As measured, unstrained Co2N (Pnnm) has a volume of 9.52 Å³/atom (diffraction). Calculations on dicobalt nitride (Pnnm) (+2.4% biaxial strain in the (001) plane) with PET-OMAD-S (machine-learned potential) yield a volume of 9.0 Å3/atom.
Calculations on kesterite-type CZGS (+1.5% biaxial strain in the (110) plane) with r2SCAN yield a volume of 18.9 Å3/atom.
In the lab, CaB2O4 (Pccn) shows a volume of 10.35 Å³/atom (diffraction). With HISS+SOC, we obtain for calcium metaborate (Cccm) a volume of 9.5 Å3/atom.
With MS-PBEl, we obtain for Sr3CaS3O (Amm2) a volume of 25.7 Å3/atom.
With rVV10, we obtain for Sn4SiGe3Se12 (P1) a volume of 28.4 Å3/atom.
With SevenNet-0 (machine-learned potential), we obtain for Sr5Te3SSe (Cm) a volume of 34.7 Å3/atom.
With MACE-MPA-0 (machine-learned potential), we obtain for platinum palladium silicide (PtPdSi) (P4/nmm) a volume of 14.8 Å3/atom.
Calculations on cadmium mercury sulfide (Cd3Hg2S5) (I-4m2) with HSE06 yield a volume of 25.7 Å3/atom.
With r2SCAN, we obtain for Cd3Zn3S2Te4 (P3m1) a volume of 28.6 Å3/atom.
With r2SCAN, we obtain for intermetallic Zr2AgZn (P4/mmm) a volume of 19.1 Å3/atom.
With PBEsol, we obtain for intermetallic Sc2Au3Ag (P4mm) a volume of 17.9 Å3/atom.
With PBEsol, we obtain for intermetallic CuAu5Ga2 (I4/mmm) a volume of 16.1 Å3/atom.
In the lab, LiO (P63/mmc) shows a volume of 8.37 Å³/atom (diffraction). Calculations on lithium peroxide (P42/mnm) with r2SCAN yield a volume of 9.5 Å3/atom.
With GFN1-xTB (tight binding), we obtain for Pb4SnSe2Te3 (R3m) a volume of 27.5 Å3/atom.
With BLYP, we obtain for HgZn3Se2Te2 (P3m1) (+1.5% uniaxial strain along [11-20]) a volume of 30.5 Å3/atom.
Calculations on full-Heusler VRu2Ga with SCAN yield a volume of 13.2 Å3/atom.